We ran PET-OMat-S (machine-learned potential) on ordered In$_{0.5}$Al$_{0.5}$N (space group P3m1) and found that its formation energy is -0.59 eV/atom.
We ran PET-OMAD-S (machine-learned potential) on rock-salt HfB (space group Fm-3m) and found that its formation energy is -0.43 eV/atom. When HfB (phase not stated) is measured, the formation enthalpy is -47 kcal/mol, or -1.02 eV/atom (298 K).
When AlB$_{2}$N$_{2}$P (space group I$\bar{4}$m2) is calculated with PBEsol, the formation energy is -0.68 eV/atom.
We ran PBEsol on Ca$_{4}$Se$_{3}$O (space group Pm$\bar{3}$m) and found that its formation energy is -2.04 eV/atom.
When TiNbC$_{2}$ (space group P4/mmm) is calculated with PBEsol, the formation energy is -0.81 eV/atom.
When SrPd2P2 (space group I4/mmm) is calculated with LDA, the formation energy is -0.92 eV/atom.
We ran PET-MAD-S 1.6 (machine-learned potential) on PdCuSnSb (space group P3m1) and found that its formation energy is -0.23 eV/atom.
When ordered Ta$_{0.5}$Nb$_{0.5}$C (space group P$\bar{6}$m2) is calculated with PBE, the formation energy is -0.48 eV/atom.
We ran r2SCAN on ordered Hf$_{0.25}$Ti$_{0.75}$C (space group P4/mmm) and found that its formation energy is -1.02 eV/atom.
We ran PBEsol on ordered Ga$_{0.5}$Al$_{0.5}$P (space group P$\bar{4}$m2) and found that its formation energy is -0.49 eV/atom.
We ran r2SCAN on ordered InP$_{0.5}$As$_{0.5}$ (space group I$\bar{4}$2d) (remark: doubtful: it includes the strain energy of another functional's geometry) and found that its formation energy is -0.38 eV/atom.
We ran PET-OMAD-S (machine-learned potential) on SnGe$_{4}$Si (space group I$\bar{4}$m2) and found that its formation energy is 0.04 eV/atom.
We ran LDA on ordered Hf$_{0.5}$Ti$_{0.5}$C (space group P4/mmm) and found that its formation energy is -0.90 eV/atom.
We ran PET-MAD-S 1.6 (machine-learned potential) on ordered Ga$_{0.25}$Sc$_{0.25}$Al$_{0.5}$N (space group R$\bar{3}$m) and found that its formation energy is -1.31 eV/atom.
We ran r2SCAN on B2 ScRu (space group Pm$\bar{3}$m) and found that its formation energy is -0.58 eV/atom. As measured, it has a formation enthalpy of -89 kJ/mol (give or take 0.023, by direct synthesis calorimetry).
When Hf$_{2}$TiC$_{3}$ (space group P$\bar{3}$m1) is calculated with PBE, the formation energy is -0.93 eV/atom.
We ran AM05 on ZrCd$_{2}$Al (space group Fm$\bar{3}$m) and found that its formation energy is 0.11 eV/atom.
When TiAlRu$_{2}$ (space group P4/mmm) is calculated with r2SCAN, the formation energy is -0.83 eV/atom.
We ran TPSS on Ba$_{2}$CaN$_{2}$ (space group I4/mmm) and found that its formation energy is -0.33 eV/atom.
We ran PBEsol on GaBAs$_{2}$ (space group P$\bar{4}$m2) and found that its formation energy is 0.01 eV/atom.
We ran SCAN on La$_{4}$BiSb$_{3}$ (space group Pm$\bar{3}$m) (remark: doubtful: it includes the strain energy of another functional's geometry) and found that its formation energy is -1.37 eV/atom.
When Ti3AlC (space group Pm-3m) is calculated with PBEsol, the formation energy is -0.64 eV/atom.
We ran r2SCAN on Ni3Sn-type ZrNi$_{3}$ and found that its formation energy is -0.44 eV/atom.
When 3R-CaGe2 (space group R-3m) is calculated with AM05, the formation energy is -0.52 eV/atom.